CdCu₂S₂SiTe₂ in Fmm2 / Boltzmann equation in r2SCAN / share of the lattice thermal conductivity that is tunnelling between modes at 300 K by the Boltzmann equation in r2SCAN: 3.63 % / ratio of the lattice thermal conductivity in r2SCAN at 300 K in the best direction to that in the worst: 1.36 / lattice thermal conductivity in r2SCAN at 300 K in the worst direction: 2.00 W/(m K) / mean width of the phonons, as a share of their frequency, in r2SCAN at 300 K: 3.5 % / mean lattice thermal conductivity at 300 K by the Boltzmann equation in r2SCAN: 2.39 W/(m K)
calcite-type BGaO₃ / Boltzmann equation in r2SCAN / share of the lattice thermal conductivity that is tunnelling between modes at 300 K by the Boltzmann equation in r2SCAN: 2.10 % / ratio of the best direction's lattice thermal conductivity to the worst's at 300 K by the Boltzmann equation in r2SCAN: 1.04 / lattice thermal conductivity in its worst direction at 300 K by the Boltzmann equation in r2SCAN: 16.91 W/(m K) / mean width of the phonons, as a share of their frequency, in r2SCAN at 300 K: 1.1 % / mean lattice thermal conductivity at 300 K by the Boltzmann equation in r2SCAN: 17.11 W/(m K)
B1 NY / Boltzmann equation in r2SCAN / share of the lattice thermal conductivity that is tunnelling between modes at 300 K by the Boltzmann equation in r2SCAN: 0.74 % / ratio of the best direction's lattice thermal conductivity to the worst's at 300 K by the Boltzmann equation in r2SCAN: 1.00 / lattice thermal conductivity in its worst direction at 300 K by the Boltzmann equation in r2SCAN: 21.26 W/(m K) / mean width of the phonons, as a share of their frequency, at 300 K by the Boltzmann equation in r2SCAN: 1.77 % / mean lattice thermal conductivity at 300 K by the Boltzmann equation in r2SCAN: 21.26 W/(m K) / mean lattice thermal conductivity in r2SCAN at 300 K in grains of 50 nm: 11.1 W/(m K)
NiV2O6 in P-1 / Boltzmann equation in r2SCAN / share of the lattice thermal conductivity that is tunnelling between modes at 300 K by the Boltzmann equation in r2SCAN: 9.00 % / mean width of the phonons, as a share of their frequency, in r2SCAN at 300 K: 1.6 %
perovskite NdO₃Sc / Boltzmann equation in r2SCAN / share of the lattice thermal conductivity that is tunnelling between modes at 300 K by the Boltzmann equation in r2SCAN: 7.93 % / ratio of the best direction's lattice thermal conductivity to the worst's at 300 K by the Boltzmann equation in r2SCAN: 1.13 / lattice thermal conductivity in its worst direction at 300 K by the Boltzmann equation in r2SCAN: 4.96 W/(m K) / mean width of the phonons, as a share of their frequency, in r2SCAN at 300 K: 2.4 % / mean lattice thermal conductivity in r2SCAN at 300 K: 5.21 W/(m K)
Cd₂GeO₄ in P4₃22 / Boltzmann equation in r2SCAN / share of the lattice thermal conductivity that is tunnelling between modes at 300 K by the Boltzmann equation in r2SCAN: 6.51 % / ratio of the best direction's lattice thermal conductivity to the worst's at 300 K by the Boltzmann equation in r2SCAN: 1.02 / lattice thermal conductivity in its worst direction at 300 K by the Boltzmann equation in r2SCAN: 6.30 W/(m K) / mean width of the phonons, as a share of their frequency, at 300 K by the Boltzmann equation in r2SCAN: 2.33 % / mean lattice thermal conductivity in r2SCAN at 300 K: 6.33 W/(m K)
BaGa2SiSe6 in P1 / Boltzmann equation in r2SCAN / share of the lattice thermal conductivity that is tunnelling between modes at 300 K by the Boltzmann equation in r2SCAN: 14.45 % / ratio of the best direction's lattice thermal conductivity to the worst's at 300 K by the Boltzmann equation in r2SCAN: 1.15 / lattice thermal conductivity in its worst direction at 300 K by the Boltzmann equation in r2SCAN: 0.66 W/(m K) / mean width of the phonons, as a share of their frequency, at 300 K by the Boltzmann equation in r2SCAN: 2.53 % / mean lattice thermal conductivity at 300 K by the Boltzmann equation in r2SCAN: 0.70 W/(m K)
KMgSb in P4/nmm / Boltzmann equation in r2SCAN / share of the lattice thermal conductivity that is tunnelling between modes at 300 K by the Boltzmann equation in r2SCAN: 2.16 % / ratio of the best direction's lattice thermal conductivity to the worst's at 300 K by the Boltzmann equation in r2SCAN: 3.15 / lattice thermal conductivity in its worst direction at 300 K by the Boltzmann equation in r2SCAN: 1.54 W/(m K) / mean width of the phonons, as a share of their frequency, in r2SCAN at 300 K: 1.4 % / mean lattice thermal conductivity at 300 K by the Boltzmann equation in r2SCAN: 3.75 W/(m K)
NbO₄Tl in P2/c / Boltzmann equation in r2SCAN / share of the lattice thermal conductivity that is tunnelling between modes at 300 K by the Boltzmann equation in r2SCAN: 7.49 % / ratio of the best direction's lattice thermal conductivity to the worst's at 300 K by the Boltzmann equation in r2SCAN: 2.06 / lattice thermal conductivity in its worst direction at 300 K by the Boltzmann equation in r2SCAN: 3.35 W/(m K) / mean width of the phonons, as a share of their frequency, at 300 K by the Boltzmann equation in r2SCAN: 2.40 % / mean lattice thermal conductivity in r2SCAN at 300 K: 5.21 W/(m K)
NaZn2GaTe4 in I-42m / Boltzmann equation in r2SCAN / share of the lattice thermal conductivity that is tunnelling between modes at 300 K by the Boltzmann equation in r2SCAN: 3.90 % / ratio of the best direction's lattice thermal conductivity to the worst's at 300 K by the Boltzmann equation in r2SCAN: 1.15 / lattice thermal conductivity in its worst direction at 300 K by the Boltzmann equation in r2SCAN: 1.90 W/(m K) / mean width of the phonons, as a share of their frequency, at 300 K by the Boltzmann equation in r2SCAN: 1.76 % / mean lattice thermal conductivity in r2SCAN at 300 K: 2.1 W/(m K)
In7Te10 in R32 / Boltzmann equation in r2SCAN / share of the lattice thermal conductivity that is tunnelling between modes at 300 K by the Boltzmann equation in r2SCAN: 11.71 % / ratio of the lattice thermal conductivity in r2SCAN at 300 K in the best direction to that in the worst: 1.54 / lattice thermal conductivity in r2SCAN at 300 K in the worst direction: 0.57 W/(m K) / mean width of the phonons, as a share of their frequency, in r2SCAN at 300 K: 1.9 % / mean lattice thermal conductivity at 300 K by the Boltzmann equation in r2SCAN: 0.67 W/(m K)
Ca₂O₃Yb in P-3m1 / Boltzmann equation in r2SCAN / share of the lattice thermal conductivity that is tunnelling between modes at 300 K by the Boltzmann equation in r2SCAN: 1.92 % / mean width of the phonons, as a share of their frequency, in r2SCAN at 300 K: 1.5 %
Mg₃Te₄Zn in I-42m / Boltzmann equation in r2SCAN / share of the lattice thermal conductivity that is tunnelling between modes at 300 K by the Boltzmann equation in r2SCAN: 0.76 % / ratio of the best direction's lattice thermal conductivity to the worst's at 300 K by the Boltzmann equation in r2SCAN: 1.05 / lattice thermal conductivity in r2SCAN at 300 K in the worst direction: 11.84 W/(m K) / mean width of the phonons, as a share of their frequency, at 300 K by the Boltzmann equation in r2SCAN: 0.96 % / mean lattice thermal conductivity at 300 K by the Boltzmann equation in r2SCAN: 12.25 W/(m K)
CdCu₂SSnTe₃ in Cm / Boltzmann equation in r2SCAN / share of the lattice thermal conductivity that is tunnelling between modes at 300 K by the Boltzmann equation in r2SCAN: 1.82 % / ratio of the best direction's lattice thermal conductivity to the worst's at 300 K by the Boltzmann equation in r2SCAN: 1.30 / lattice thermal conductivity in its worst direction at 300 K by the Boltzmann equation in r2SCAN: 3.38 W/(m K) / mean width of the phonons, as a share of their frequency, at 300 K by the Boltzmann equation in r2SCAN: 2.25 % / mean lattice thermal conductivity at 300 K by the Boltzmann equation in r2SCAN: 3.90 W/(m K)
half-Heusler ScNiSb in F-43m / Boltzmann equation in r2SCAN / share of the lattice thermal conductivity that is tunnelling between modes at 300 K by the Boltzmann equation in r2SCAN: 0.35 % / ratio of the best direction's lattice thermal conductivity to the worst's at 300 K by the Boltzmann equation in r2SCAN: 1.00 / lattice thermal conductivity in its worst direction at 300 K by the Boltzmann equation in r2SCAN: 14.38 W/(m K) / mean width of the phonons, as a share of their frequency, at 300 K by the Boltzmann equation in r2SCAN: 0.47 % / mean lattice thermal conductivity at 300 K by the Boltzmann equation in r2SCAN: 14.38 W/(m K); vs experimental value: thermal conductivity 8.1 W/(m K) (295 K, measured total)
O₈Pb₃Sr₂ in C2/m / Boltzmann equation in r2SCAN / share of the lattice thermal conductivity that is tunnelling between modes at 300 K by the Boltzmann equation in r2SCAN: 3.92 % / ratio of the best direction's lattice thermal conductivity to the worst's at 300 K by the Boltzmann equation in r2SCAN: 1.37 / lattice thermal conductivity in its worst direction at 300 K by the Boltzmann equation in r2SCAN: 4.88 W/(m K) / mean width of the phonons, as a share of their frequency, at 300 K by the Boltzmann equation in r2SCAN: 2.04 % / mean lattice thermal conductivity in r2SCAN at 300 K: 5.79 W/(m K)
BeP₂Sn in I-42d / Boltzmann equation in r2SCAN+rVV10 / share of the lattice thermal conductivity that is tunnelling between modes at 300 K by the Boltzmann equation in r2SCAN: 0.38 % / ratio of the best direction's lattice thermal conductivity to the worst's at 300 K by the Boltzmann equation in r2SCAN: 1.12 / lattice thermal conductivity in its worst direction at 300 K by the Boltzmann equation in r2SCAN: 32.51 W/(m K) / mean width of the phonons, as a share of their frequency, at 300 K by the Boltzmann equation in r2SCAN: 0.29 % / mean lattice thermal conductivity at 300 K by the Boltzmann equation in r2SCAN: 35.10 W/(m K) / mean lattice thermal conductivity in r2SCAN with dispersion forces at 300 K in grains of 20 nm: 4.04 W/(m K)
AsBePSn in Cc / Boltzmann equation in r2SCAN / share of the lattice thermal conductivity that is tunnelling between modes at 300 K by the Boltzmann equation in r2SCAN: 0.11 % / ratio of the best direction's lattice thermal conductivity to the worst's at 300 K by the Boltzmann equation in r2SCAN: 1.10 / lattice thermal conductivity in its worst direction at 300 K by the Boltzmann equation in r2SCAN: 26.67 W/(m K) / mean width of the phonons, as a share of their frequency, at 300 K by the Boltzmann equation in r2SCAN: 0.40 % / mean lattice thermal conductivity in r2SCAN at 300 K: 28.07 W/(m K)
Ba₆In₂O in P2₁/c / Boltzmann equation in r2SCAN / share of the lattice thermal conductivity that is tunnelling between modes at 300 K by the Boltzmann equation in r2SCAN: 42.98 % / mean width of the phonons, as a share of their frequency, in r2SCAN at 300 K: 7.7 %
O₆Si₂Ti in C2/c / Boltzmann equation in r2SCAN / share of the lattice thermal conductivity that is tunnelling between modes at 300 K by the Boltzmann equation in r2SCAN: 4.52 % / mean width of the phonons, as a share of their frequency, in r2SCAN at 300 K: 1.2 %
O₆Pt₃Zn in Cmmm / Boltzmann equation in r2SCAN / share of the lattice thermal conductivity that is tunnelling between modes at 300 K by the Boltzmann equation in r2SCAN: 1.00 % / ratio of the best direction's lattice thermal conductivity to the worst's at 300 K by the Boltzmann equation in r2SCAN: 1.67 / lattice thermal conductivity in r2SCAN at 300 K in the worst direction: 16.53 W/(m K) / mean width of the phonons, as a share of their frequency, at 300 K by the Boltzmann equation in r2SCAN: 1.20 % / mean lattice thermal conductivity at 300 K by the Boltzmann equation in r2SCAN: 21.98 W/(m K)
AlH₆LiMg in P321 / Boltzmann equation in r2SCAN+rVV10 / share of the lattice thermal conductivity that is tunnelling between modes at 300 K by the Boltzmann equation in r2SCAN: 3.21 % / ratio of the best direction's lattice thermal conductivity to the worst's at 300 K by the Boltzmann equation in r2SCAN: 1.20 / lattice thermal conductivity in its worst direction at 300 K by the Boltzmann equation in r2SCAN: 10.40 W/(m K) / mean width of the phonons, as a share of their frequency, at 300 K by the Boltzmann equation in r2SCAN: 1.36 % / mean lattice thermal conductivity in r2SCAN with dispersion forces at 300 K: 11.08 W/(m K)
BeCd₃Te₄ in P-43m / Boltzmann equation in r2SCAN+rVV10 / share of the lattice thermal conductivity that is tunnelling between modes at 300 K by the Boltzmann equation in r2SCAN: 2.34 % / ratio of the best direction's lattice thermal conductivity to the worst's at 300 K by the Boltzmann equation in r2SCAN: 1.00 / lattice thermal conductivity in its worst direction at 300 K by the Boltzmann equation in r2SCAN: 4.47 W/(m K) / mean width of the phonons, as a share of their frequency, at 300 K by the Boltzmann equation in r2SCAN: 1.23 % / mean lattice thermal conductivity at 300 K by the Boltzmann equation in r2SCAN: 4.47 W/(m K) / mean lattice thermal conductivity in r2SCAN with dispersion forces at 300 K in grains of 20 nm: 1.36 W/(m K)
GeHg₂P₄Si in I-4 / Boltzmann equation in r2SCAN+rVV10 / share of the lattice thermal conductivity that is tunnelling between modes at 300 K by the Boltzmann equation in r2SCAN: 2.14 % / ratio of the best direction's lattice thermal conductivity to the worst's at 300 K by the Boltzmann equation in r2SCAN: 1.19 / lattice thermal conductivity in its worst direction at 300 K by the Boltzmann equation in r2SCAN: 2.39 W/(m K) / mean width of the phonons, as a share of their frequency, at 300 K by the Boltzmann equation in r2SCAN: 1.19 % / mean lattice thermal conductivity at 300 K by the Boltzmann equation in r2SCAN: 2.69 W/(m K) / mean lattice thermal conductivity in r2SCAN with dispersion forces at 300 K in grains of 20 nm: 0.926 W/(m K)
chalcopyrite As₂BeSn / Boltzmann equation in r2SCAN+rVV10 / share of the lattice thermal conductivity that is tunnelling between modes at 300 K by the Boltzmann equation in r2SCAN: 0.43 % / ratio of the best direction's lattice thermal conductivity to the worst's at 300 K by the Boltzmann equation in r2SCAN: 1.16 / lattice thermal conductivity in its worst direction at 300 K by the Boltzmann equation in r2SCAN: 22.78 W/(m K) / mean width of the phonons, as a share of their frequency, at 300 K by the Boltzmann equation in r2SCAN: 0.28 % / mean lattice thermal conductivity in r2SCAN with dispersion forces at 300 K: 25.15 W/(m K)
LaOPZn in P4/nmm / Boltzmann equation in r2SCAN / share of the lattice thermal conductivity that is tunnelling between modes at 300 K by the Boltzmann equation in r2SCAN: 2.00 % / ratio of the best direction's lattice thermal conductivity to the worst's at 300 K by the Boltzmann equation in r2SCAN: 2.68 / lattice thermal conductivity in its worst direction at 300 K by the Boltzmann equation in r2SCAN: 3.74 W/(m K) / mean width of the phonons, as a share of their frequency, at 300 K by the Boltzmann equation in r2SCAN: 2.00 % / mean lattice thermal conductivity at 300 K by the Boltzmann equation in r2SCAN: 7.94 W/(m K) / mean lattice thermal conductivity in r2SCAN at 300 K in grains of 20 nm: 3.47 W/(m K)
AsNa in P2₁2₁2₁ / Boltzmann equation in r2SCAN / share of the lattice thermal conductivity that is tunnelling between modes at 300 K by the Boltzmann equation in r2SCAN: 26.26 % / ratio of the best direction's lattice thermal conductivity to the worst's at 300 K by the Boltzmann equation in r2SCAN: 1.72 / lattice thermal conductivity in its worst direction at 300 K by the Boltzmann equation in r2SCAN: 0.63 W/(m K) / mean width of the phonons, as a share of their frequency, at 300 K by the Boltzmann equation in r2SCAN: 5.33 % / mean lattice thermal conductivity at 300 K by the Boltzmann equation in r2SCAN: 0.79 W/(m K)
stannite Cu₂GeS₄Zn in I-42m / Boltzmann equation in r2SCAN / share of the lattice thermal conductivity that is tunnelling between modes at 300 K by the Boltzmann equation in r2SCAN: 1.77 % / ratio of the best direction's lattice thermal conductivity to the worst's at 300 K by the Boltzmann equation in r2SCAN: 1.15 / lattice thermal conductivity in its worst direction at 300 K by the Boltzmann equation in r2SCAN: 8.49 W/(m K) / mean width of the phonons, as a share of their frequency, at 300 K by the Boltzmann equation in r2SCAN: 2.40 % / mean lattice thermal conductivity in r2SCAN at 300 K: 9.3 W/(m K)
As₃SbSi₂Zn₂ in C2 / Boltzmann equation in r2SCAN / share of the lattice thermal conductivity that is tunnelling between modes at 300 K by the Boltzmann equation in r2SCAN: 0.41 % / ratio of the best direction's lattice thermal conductivity to the worst's at 300 K by the Boltzmann equation in r2SCAN: 1.10 / lattice thermal conductivity in its worst direction at 300 K by the Boltzmann equation in r2SCAN: 15.81 W/(m K) / mean width of the phonons, as a share of their frequency, at 300 K by the Boltzmann equation in r2SCAN: 0.53 % / mean lattice thermal conductivity in r2SCAN at 300 K: 16.5 W/(m K)
cryolite (AlF₆Na₃) / Boltzmann equation in r2SCAN / share of the lattice thermal conductivity that is tunnelling between modes at 300 K by the Boltzmann equation in r2SCAN: 39.21 % / ratio of the lattice thermal conductivity in r2SCAN at 300 K in the best direction to that in the worst: 1.1 / lattice thermal conductivity in r2SCAN at 300 K in the worst direction: 1.40 W/(m K) / mean width of the phonons, as a share of their frequency, in r2SCAN at 300 K: 7.4 % / mean lattice thermal conductivity at 300 K by the Boltzmann equation in r2SCAN: 1.48 W/(m K)
CdInSbSe in R3m / Boltzmann equation in r2SCAN+rVV10 / share of the lattice thermal conductivity that is tunnelling between modes at 300 K by the Boltzmann equation in r2SCAN: 1.29 % / ratio of the best direction's lattice thermal conductivity to the worst's at 300 K by the Boltzmann equation in r2SCAN: 1.07 / lattice thermal conductivity in its worst direction at 300 K by the Boltzmann equation in r2SCAN: 5.63 W/(m K) / mean width of the phonons, as a share of their frequency, at 300 K by the Boltzmann equation in r2SCAN: 2.30 % / mean lattice thermal conductivity in r2SCAN with dispersion forces at 300 K: 5.88 W/(m K)
Cu2ZnSiTe4 in I-42m / Boltzmann equation in r2SCAN+rVV10 / share of the lattice thermal conductivity that is tunnelling between modes at 300 K by the Boltzmann equation in r2SCAN: 1.11 % / ratio of the best direction's lattice thermal conductivity to the worst's at 300 K by the Boltzmann equation in r2SCAN: 1.25 / lattice thermal conductivity in its worst direction at 300 K by the Boltzmann equation in r2SCAN: 8.03 W/(m K) / mean width of the phonons, as a share of their frequency, at 300 K by the Boltzmann equation in r2SCAN: 1.04 % / mean lattice thermal conductivity at 300 K by the Boltzmann equation in r2SCAN: 9.36 W/(m K)